Calculated properties

LDA gives trigonal tellurium (space group P3_121, No. 152) (-1.5% biaxial strain in (10-10), no Poisson relaxation) an energy relative to the unstrained cell of 5.271 meV/atom and a mean in-plane stress, positive in tension of -1.854 GPa.
GGA-PBEsol gives ordered Hf0.5Zr0.5B (space group P4/mmm, No. 123) a volume of 14.1 Å³/atom.
MS2 predicts that Cs2CdSe2O6 (space group R-3m, No. 166) has a mean electron mass of 0.67 m_e.
PET-OMat-S (machine-learned potential) gives SiC (space group P3m1) a volume of 10.8 Å³/atom. Experimentally, SiC (R3m) has a volume of 10.34 Å³/atom (diffraction).
GGA-PBEsol gives KRbY2Cd2As4 (space group Cm, No. 8) (+3% biaxial strain in (001), no Poisson relaxation) a mean distance to the nearest neighbour of 2.905 Å, a shortest distance from Rb to its first shell of neighbours of 3.374 Å and a longest distance from Rb to its first shell of neighbours of 4.364 Å.
PBE+U gives Na6Cr2O7 (space group Pc, No. 7) a largest spin moment on one atom of 2.000 μB.
PET-OMat-S (machine-learned potential) predicts that ordered InAs0.5Sb0.5 (space group P-4m2, No. 115) has an energy of formation of -0.16 eV/atom.
GGA-PBEsol predicts that Nb3MoO8 (space group C222, No. 21) (under uniaxial strain of +1.5% in the [001] direction) has a density of states within about 0.4 eV of the Fermi level of 0.167 states/eV per atom, an energy relative to the unstrained cell of 1.780 meV/atom and a uniaxial stress, positive in tension of 3.487 GPa.
GGA-PBEsol gives Nb7Co6 mu phase (under uniaxial strain of +0.5% in the [0001] direction) a mean transverse strain of -0.143 %.
r²SCAN gives CuTa2P3F3 (space group Cm) a computed band gap of 0.00 eV.
PBE+U gives Eu3Ag8Sn3 (space group Pnnm, No. 58) an energy of formation of -0.32 eV/atom.
GGA-PBE gives Sc3InAl2N6 (space group P4mm, No. 99) (+0.8% (001) biaxial strain) a computed smallest direct gap of 0.485 eV.
PET-OMat-S (machine-learned potential) gives fluorite-type Al2Cu (-1.5% (001) biaxial strain) an energy relative to the unstrained cell of 3.407 meV/atom and a mean in-plane stress, positive in tension of -2.283 GPa.
MACE-MPA-0 (machine-learned potential) gives B5AlP4As2 (space group Cm) an energy of formation of -0.15 eV/atom.
LDA predicts that thortveitite-type manganese(II) pyrophosphate (+1% (100) biaxial strain) has a largest spin moment on one atom of 4.370 μB, an energy relative to the unstrained cell of 1.291 meV/atom and a mean in-plane stress, positive in tension of 2.050 GPa.
MACE-MPA-0 (machine-learned potential) predicts that Hf5CN4 (space group I4/m, No. 87) has an elastic constant C44 of 147.9 GPa, a Poisson's ratio (Hill average) of 0.265, a longitudinal speed of sound in a polycrystal of 6.130 km/s, a transverse speed of sound in a polycrystal of 3.468 km/s and an elastic Debye temperature of 505.0 K.
PET-MAD-S 1.6 (machine-learned potential) predicts that Hf2ZrTiO8 (space group P-4m2, No. 115) (external pressure of 3 GPa) has a volume of 10.7 Å³/atom.
GGA-PBEsol gives ordered Hf0.5Zr0.5N (space group P-6m2, No. 187) (-1.5% (0001) biaxial strain) a computed band gap of 0.00 eV.
PBE0 predicts that Ga2Al3AsSb4 (space group Imm2, No. 44) has a computed band gap of 1.64 eV.
GGA-PBE predicts that MgMn6Ga3As3 (space group P-6m2) (+1.6% biaxial strain in the (0001) plane) has a lattice constant a of 5.213 Å, a lattice constant c of 8.244 Å, a density of 6.742 g/cm³, a mean distance to the nearest neighbour of 2.570 Å, a shortest distance from Mn to its first shell of neighbours of 2.533 Å and a longest distance from Mn to its first shell of neighbours of 2.682 Å.
PET-OMat-S (machine-learned potential) predicts that ScSr2TaO6 (space group Pmm2, No. 25) (under uniaxial strain of +0.5% in the [100] direction) has a volume of 13.7 Å³/atom.
GGA-PBEsol gives ordered In0.5Ga0.5N (space group P3m1, No. 156) (under uniaxial strain of -0.5% in the [11-20] direction) a computed band gap of 0.29 eV. Experimentally, In0.5Ga0.5N (alloy, wurtzite, P63mc) has a band gap of 1.75 eV (film, 295 K, optical absorption).
GGA-PBEsol gives SnWO5 (space group Pm, No. 6) (+1.5% (001) biaxial strain) (remark: doubtful: the gap is so narrow that the bands may be inverted) a mean electron mass of 0.46 m_e.
HSE06@PBE predicts that aluminum nitride (AlN) has a computed band gap of 5.54 eV. Measurements on it find a band gap of 6.1 eV.
PBE+U predicts that K2Mn2Sb2O7 (space group P-3m1) has a lattice constant a of 6.023 Å and a lattice constant c of 8.324 Å.
LDA predicts that ordered Mg0.5Zn0.5O (space group P-4m2, No. 115) (external pressure of 5 GPa) has a computed smallest direct gap of 1.948 eV. When Mg0.5Zn0.5O (alloy, P63mc) is measured, the band gap is 4.5 eV (film).
r²SCAN predicts that SnSTe (space group P3m1, No. 156) (under uniaxial strain of +2% in the [0001] direction) has a density of states within about 0.4 eV of the Fermi level of 0.268 states/eV per atom.
GGA-PBE gives Sr2SbVO6 (space group Pm, No. 6) (+2% strain along the [100] axis, no transverse cell relaxation) (remark: doubtful: the k-mesh, or the interpolation on it, may be too coarse) a net moment of 0.07 μB/atom.
GGA-PBE predicts that a free-standing 2D crystal of GaSbSeTe2 has a mean distance to the nearest neighbour of 2.846 Å, a height between the outermost atoms of 7.000 Å, a lattice constant a of 4.059 Å and a mean distance from the Ga site to its 3 nearest neighbours of 2.610 Å.
PBEsol+U predicts that BaCaZr2O6 (space group Fm-3m, No. 225) has a lowest optical phonon at the zone centre (negative if imaginary) of -194.4 cm⁻¹.
PET-OMat-S+D3(BJ) (machine-learned potential) predicts that Zn2GeP2Cl2 (space group C2, No. 5) (remark: without LO-TO splitting) has a top optical phonon of 414 cm-1.
r²SCAN predicts that In2GaN3 (space group P3m1, No. 156) has a volume of 14.2 Å³/atom.